Formula, Space group, Case, experiment, Method, Remark, Result
tetragonal cesium lead bromide (CsPbBr3), "I4/mcm, tetragonal", "(1 0 0) face, 16.2 Å thick film", "CsPbBr3 (orthorhombic perovskite, Pnma): ionisation energy 6.53 eV (film, UPS with fitted band onset)", PBE+D3, -, ionisation energy 5.7 eV
(0 1 0) monoclinic Zn2CdMgO4 surface, "Cm, monoclinic", 8.3 Å thick film, -, PBE+D3(BJ), -, theoretical Eg^dir 1.450 eV
orthorhombic TiHf2SrBa2O9, "Cmmm, orthorhombic", -, -, DFT-PBEsol, doubtful: the cell and its end members may not have kept one structure, mixing enthalpy with respect to Cmmm Ba2SrTi3O9 and Cmmm Ba2SrHf3O9 5.334 meV/atom
(10-10) trigonal HfTi2CN2 surface, "P-3m1, trigonal", 5.4 Å thick film, -, DFT-r2SCAN, -, average nearest-neighbour interatomic distance 1.966 Å; film thickness measured between the outermost atomic centers 4.103 Å; shortest interatomic distance 1.933 Å
Pt2Si3, P63/mmc, -, "Pt2Si3 (P63/mmc): a = 3.841, c = 11.924 Å (film, X-ray diffraction)", DFT-PBE, -, lattice parameter along the a axis 3.940 Å; lattice parameter c 12.10 Å
Tl2BiSbSe4, C2/m, "(010) surface, 10.5 Å film", -, DFT-HSE06, -, theoretical band-gap energy 0.2 eV
tetragonal Al2Th3, "P4/mbm, tetragonal", -, -, DFT-r2SCAN, -, average DOS within approximately ±0.4 eV of the Fermi level 1.036 states/eV per atom
Al3Li, -, "(100) surface slab, ~10 Å thick, outermost Al replaced by Pb", -, DFT-r2SCAN, -, average DOS within approximately ±0.2 eV of the Fermi level 0.368 states/eV per atom